As4 Be1 Ge2 Mg1 [I-4], in the unit cell of MgBeGe<sub>2</sub>P<sub>4</sub>; HSE06 hybrid DFT; calculated min. direct gap 1.540 eV
Nb-Os-Sn compound Nb<sub>2</sub>Os<sub>3</sub>Sn<sub>2</sub> [R3m]; HSE06 hybrid DFT; calculated min. direct gap 1.439 eV; harmonic average of the effective mass of holes over crystal directions 0.498 m_e
Ge3 Se2 Sn3 Te4 [Cm]; HSE06 hybrid DFT (remark: doubtful: the cell's symmetry or starting geometry may have kept it from a lower structure); calculated min. direct gap 0.639 eV
Y2WN4 [Fddd]; GW (G0W0 from HSE06); calculated min. direct gap 2.329 eV
B3 BeS, under biaxial strain of +1.5% in the (110) plane, other dimensions fixed; DSH; calculated min. direct gap 7.126 eV
w-InN; mTASK; calculated min. direct gap 0.441 eV [expt.: band gap 0.7 eV (wurtzite, 298 K, approximate)]
lanthanum silver molybdenum oxide LaAgMo<sub>2</sub>O<sub>8</sub> [I-4], under biaxial strain of -1.5% in the (001) plane; HSE06 hybrid DFT; calculated min. direct gap 3.986 eV
Pb5SSe4 [I4/mmm]; HSEsol; calculated min. direct gap 0.668 eV
B1 Mg3 N3 [P4/mmm], uniaxially strained by +2.4% along [001]; DD-r2SCANH; calculated min. direct gap 2.408 eV
RbCdClBr2 [P21/m], +0.75% biaxial strain in the (001) plane; HISS; calculated min. direct gap 4.877 eV
TlSe-type In<sub>0.5</sub>Ga<sub>0.5</sub>Te, under biaxial strain of +2% in the (110) plane; HISS; calculated min. direct gap 0.430 eV; E<sub>strain</sub> 4.390 meV atom⁻¹; average in-plane normal stress (+ tensile, − compressive) 1.106 GPa
silver cadmium indium selenide AgCd<sub>2</sub>InSe<sub>4</sub> [I-42m]; OFR2; calculated min. direct gap 0.373 eV
GaAlSeS [P3m1], -3% biaxial strain in the (0001) plane; evGW0@r2SCAN; calculated min. direct gap 3.639 eV
Cl3 Ge1 H4 N1 [R3]; GW (G0W0 from HSE06); calculated min. direct gap 5.069 eV
mercury thallium lead bromide HgTl<sub>2</sub>PbBr<sub>4</sub> [C2/m]; HISS+SOC; calculated min. direct gap 2.909 eV
berndtite (SnS<sub>2</sub>) [P-3m1], +0.75% [0001]/[11-20] shear strain; sX-LDA; calculated min. direct gap 2.451 eV; E<sub>strain</sub> 0.056 meV atom⁻¹; shearing stress 0.065 GPa [expt.: unstrained SnS2 (CdI2 type (C6), P-3m1): smallest direct gap 2.88 eV (direct transition, optical absorption)]
In3Ga5Sb8 [R3m]; PBE0-1/3+SOC; calculated min. direct gap 0.942 eV
zinc-blende MgSe [F-43m], under biaxial strain of -1.2% in the (111) plane; r2SCAN meta-GGA; calculated min. direct gap 3.350 eV [expt.: unstrained MgSe (zincblende, F-43m): band gap 4.0 eV]
Ga2TeS [P63mc], +0.8% biaxial strain in the (0001) plane; DFT-LDA; calculated min. direct gap 0.564 eV
Rb2InGaH4 [Amm2]; HSE06 hybrid DFT; calculated min. direct gap 1.635 eV
orthorhombic YInO<sub>3</sub>, under biaxial strain of +1.6% in the (010) plane; HSE06 hybrid DFT; calculated min. direct gap 4.178 eV
lithium gallium tin sulfide LiGaSnS<sub>4</sub> [I-4]; HSE06 hybrid DFT; calculated min. direct gap 3.372 eV; harmonic average of the effective mass of holes over crystal directions 0.756 m_e
YLuV2Se8 [I-4]; TM; calculated min. direct gap 0.207 eV
Bi1 Ca2 Rb2 Sb1 [P4mm], uniaxially strained by -1.5% along [100]; HISS+SOC; calculated min. direct gap 1.606 eV
B1 Mg2 N3 Zn1 [P6<sub>3</sub>/mmc]; DFT-LDA; calculated min. direct gap 0.888 eV
Si2N2O [Cmc21], -1.6% biaxial strain in the (100) plane; OFR2; calculated min. direct gap 5.150 eV
Ge2 Hf1 O8 Ti1 [I-4], at p = 8 GPa; vdW-DF3-opt1; calculated min. direct gap 2.743 eV
B1 AlN, under biaxial strain of -3.6% in the (001) plane; HISS; calculated min. direct gap 8.653 eV [expt.: AlN (F-43m): smallest direct gap 5.93 eV (film, spectroscopic ellipsometry)]
lutetium niobium oxide LuNbO<sub>4</sub> [Cmc2<sub>1</sub>]; DD-r2SCANH; calculated min. direct gap 5.437 eV
KTlS3 [Cmc21], +1.12% shear strain between [001] and [010]; GW (G0W0 from HSE06); calculated min. direct gap 2.317 eV
Li1 Mg2 N1 Te1 [P4/mmm]; HSE06 hybrid DFT; calculated min. direct gap 1.932 eV
sodium cesium niobium oxide Na<sub>2</sub>CsNbO<sub>4</sub> [I-42m], under biaxial strain of -3% in the (001) plane, other dimensions fixed; HISS; calculated min. direct gap 6.389 eV; E<sub>strain</sub> 12.97 meV atom⁻¹; average in-plane normal stress (+ tensile, − compressive) -4.201 GPa